First-principles data

| Crystal | Space group | Case | Theory | Remark | Result | measured |
|---|---|---|---|---|---|---|
| Ba | P63/mmc, no. 194 | - | LDA | - | volume 53.4 Å³ per atom | Ba (Im-3m): volume 62.50 Å³/atom (5 K, diffraction) |
| PbBr2 | P42/mnm, no. 136 | - | PBE | - | density 5.116 g/cm³; mean distance to the nearest neighbour 3.064 Å; lattice constant a 7.180 Å; lattice constant c 4.621 Å; mean distance from the Br site to its 3 nearest neighbours 3.064 Å | PbBr2 (Pnma): density 6.66 g/cm³ (given as specific gravity) |
| PbGePAs | R3m, no. 160 | - | LDA | doubtful: the gap is so narrow that the bands may be inverted | electron effective mass 0.32 electron masses | - |
| Sr2SbCoO5 | Ima2 | - | PBE+U | - | formation energy -2.31 eV per atom | - |
| KLiTaNbO6 | C2 | - | WC | doubtful: it includes the strain energy of another functional's geometry | formation energy -2.60 eV per atom | - |
| BaPbZr2O6 | Pm | - | HSE06@PBE | doubtful: the step to a band edge, which was taken from another method's bands, may not hold here | calculated band gap 4.75 eV | - |
| Pt3TiSi4 | Pm, no. 6 | - | PET-OMAD-S (machine-learned potential) | - | formation energy -0.67 eV per atom | - |
| Hf3Mo2CrN6 | P3m1 | -1% uniaxial strain along [11-20] | SevenNet-l3i5 (machine-learned potential) | not the ground state | volume 10.8 Å³ per atom | - |
| ZnCdMg2Se4 | P4mm, no. 99 | - | MACE-MPA-0 (machine-learned potential) | - | formation energy -0.83 eV per atom | - |
| wurtzite GaN | - | - | HSEsol | - | calculated smallest direct gap 3.196 eV | band gap 3.39 eV (bulk) |
| Ti5RuAlC3 | R3m | +2% uniaxial strain along [0001] | LDA | - | lattice constant a 2.983 Å; lattice constant c 47.63 Å; density 5.477 g/cm³; mean distance to the nearest neighbour 2.214 Å; shortest distance from Al to its first shell of neighbours 2.881 Å; longest distance from Al to its first shell of neighbours 2.983 Å | - |
| wurtzite AlN | - | ε_[11-20] = +1%, uniaxial | B3PW91 | - | calculated smallest direct gap 5.975 eV | unstrained AlN (P63mc): band gap 6.19 eV (7 K) |
| CdI2-type MgI2 | P-3m1, no. 164 | - | PBE+D3(BJ) | - | calculated band gap 3.48 eV | - |
| Cr2Si | P-3m1, no. 164 | -0.8% biaxial strain parallel to (11-20) | PBE | doubtful | lattice constant a 4.064 Å; lattice constant c 4.917 Å; density 6.192 g/cm³; mean distance to the nearest neighbour 2.434 Å; shortest distance from Cr to its first shell of neighbours 2.421 Å; longest distance from Cr to its first shell of neighbours 2.940 Å | - |
| rock-salt HfN | - | -3% uniaxial deformation along [001], cell otherwise fixed | PBE | doubtful | energy relative to the unstrained cell 21.82 meV/atom | - |
| AlGaIn2N4 | P3m1, no. 156 | - | MACE-MPA-0 (machine-learned potential) | - | formation energy -0.40 eV per atom | - |
| FeCrAg2O4 | C2, no. 5 | - | PBE+U | - | volume 12.7 Å³ per atom | - |
| InAlN2 | Pna21 | - | AM05 | - | calculated smallest direct gap 1.550 eV | Al0.5In0.5N (alloy, wurtzite, P63mc): optical gap 2.56 eV (film, sputtered on sapphire, degenerate n-type 10^20-10^21 cm-3, Burstein-Moss shifted) |
| HfBa4O6 | R-3c, no. 167 | - | HSE06 | - | calculated band gap 4.57 eV | - |
| MoWS4 | - | freestanding sheet | PBE | doubtful | hole mass (harmonic mean over directions) 0.486 m_e | - |
| Mo2S3Se | P-3m1 | +3% shear strain between [1-100] and [11-20] | vdW-DF-C09 | - | calculated band gap 0.54 eV | Mo2S3Se (alloy, P63/mmc): optical gap 1.79 eV (1 layer, photoluminescence) |
| Cu7TlO4 | C2/m, no. 12 | - | PBEsol | - | hole mass (harmonic mean over directions) 0.363 m_e; shear modulus (Hill average) 6.59 GPa; Young's modulus (Hill average) 19.29 GPa; Poisson's ratio (Hill average) 0.463; longitudinal speed of sound in a polycrystal 3.694 km/s | - |
| C15 Ni2Hf | Fd-3m, no. 227 | - | PET-OMat-S (machine-learned potential) | - | lowest optical phonon at the zone centre (negative if imaginary) 82.49 cm⁻¹ | - |
| Ir2PtNiSi4 | Pm | -2% biaxial strain in the (100) plane | AM05 | - | density of states within about 0.2 eV of the Fermi level 0.254 states/eV per atom; energy relative to the unstrained cell 13.75 meV/atom; mean in-plane stress, positive in tension -7.947 GPa | - |